## rutile SnO₂, at a pressure of 12 GPa
rev-vdW-DF2 results
average volume per atom: 12 Å³ per atom
lab value: SnO2 (P42/mnm) at ambient pressure: volume 11.91 Å³/atom (diffraction)

## B2 PdCu (space group Pm-3m), -1.5% biaxial strain in the (110) plane
MEAM (force field) results
average volume per atom: 13 Å³ per atom
lab value: unstrained PdCu (Pm-3m): volume 13.34 Å³/atom (diffraction)

## AlB2P3 (space group Imm2)
PET-OMAD-S (machine-learned potential) results
average volume per atom: 14 Å³ per atom

## B2 RuAl (space group Pm-3m), -3% biaxial strain in the (001) plane
PBE results
average volume per atom: 13 Å³ per atom
lab value: unstrained RuAl (Pm-3m): volume 13.39 Å³/atom (diffraction)

## ScTi₂B₆ (space group R3̄m)
PBE results
average volume per atom: 9 Å³ per atom

## V3W (space group Fm-3m)
PBEsol results
average volume per atom: 14 Å³ per atom

## BNO₄ (space group I4̄)
PET-OMAD-S (machine-learned potential) results
average volume per atom: 8 Å³ per atom

## AgCuSn (space group F4̄3m)
PBE results
average volume per atom: 20 Å³ per atom

## B1 ZrN, biaxial ε_∥ = -1%, (001) plane
PBE results
average volume per atom: 12 Å³ per atom
lab value: unstrained ZrN (Fm-3m): volume 11.99 Å³/atom (diffraction)

## VZrC₂ (space group P6̄m2)
PET-OMat-S (machine-learned potential) results
average volume per atom: 13 Å³ per atom

## C (space group R3̄m), biaxial ε_∥ = -1.5%, (0001) plane
optB88-vdW results
average volume per atom: 9 Å³ per atom
lab value: unstrained C (Fd-3m): volume 5.67 Å³/atom (323 K, diffraction)

## TiNbCN (space group I4₁md)
PET-OMat-S (machine-learned potential) results
average volume per atom: 11 Å³ per atom

## ordered Sn₀.₂₅Si₀.₇₅O₂ (space group Immm)
PET-OMAD-S (machine-learned potential) results
average volume per atom: 9 Å³ per atom

## GaBP₂ (space group R3m), biaxial ε_∥ = +1%, (0001) plane
PET-MAD-S 1.6+D3(BJ) (machine-learned potential) results
average volume per atom: 16 Å³ per atom

## TaW₃ (space group Cmmm)
PBE results
average volume per atom: 17 Å³ per atom

## TaMoN₂ (space group Imm2)
PBEsol results
average volume per atom: 10 Å³ per atom